Calculations on Ba2 O6 Sc1 Ta1 [Amm2, #38] with SCAN yield a calculated band gap of 1.83 eV. When Ba2 O6 Sc1 Ta1 (Fm-3m) is measured, the band gap is 4.66 eV (powder, diffuse reflectance).
Calculations on Cu4 S3 Se5 Si2 Zn2 [P1, #1] with SG4 yield a calculated band gap of 0.89 eV.
With DFT (r2SCAN), we obtain for Al3 B1 Ga1 P5 [R3m, #160] (biaxially strained by -2% in the (0001) plane) a calculated band gap of 1.26 eV.
With r2SCAN+rVV10, we obtain for Nb1 Sn2 Te6 [C2/m, #12] a calculated band gap of 0.00 eV.
With DFT (r2SCAN), we obtain for Sc2NbZn [P4/mmm] (on the lattice of Sc2ZrZn) a calculated band gap of 0.00 eV.
Calculations on Hg1 Mg2 O5 Zn2 [R3m, #160] with DFT (r2SCAN) yield a calculated band gap of 0.31 eV.
Calculations on Mo1 Ta7 [Cmmm, #65] with r2SCAN+rVV10 yield a calculated band gap of 0.00 eV.
With DFT (r2SCAN), we obtain for Fe2 Na1 S4 Tl1 [C2, #5] (remark: doubtful: it relaxed to a cell whose proportions differ from the given one's by over 8%) a calculated band gap of 1.23 eV.
With DFT-LDA, we obtain for Ba1 Mo1 O6 Sr1 Zn1 [F-43m, #216] a calculated band gap of 2.18 eV.
Calculations on O6 Ra2 Sb1 Y1 [Immm, #71] (cell parameters taken from Ra2YBiO6) with DSH yield a calculated band gap of 6.22 eV.
Calculations on Ba2TiSnO6 [Fm-3m] with hybrid DFT (HSE06) yield a calculated band gap of 4.58 eV.
Calculations on PtCoO2 delafossite (biaxially strained by -1.5% in the (10-10) plane) with hybrid DFT (HSE06) yield a calculated band gap of 0.00 eV. Experimentally, unstrained PtCoO2 (delafossite 3R, R-3m) has a band gap of 0 eV (metallic, no gap).
Calculations on Au2 Br5 I3 Tl2 [P1, #1] (biaxially strained by -1.5% in the (001) plane) with hybrid DFT (HSE06) yield a calculated band gap of 0.96 eV.
With hybrid DFT (HSE06), we obtain for Cd4 Po2 S1 Se1 [I-4, #82] a calculated band gap of 0.66 eV.
Calculations on Ga1 La4 P1 S2 [P2/m, #10] (cell parameters taken from Y4GaPS2) with HISS+SOC yield a calculated band gap of 0.00 eV.
With DFT (PBEsol), we obtain for Ga1 In1 N6 Sc4 [C2/m, #12] a calculated band gap of 0.97 eV.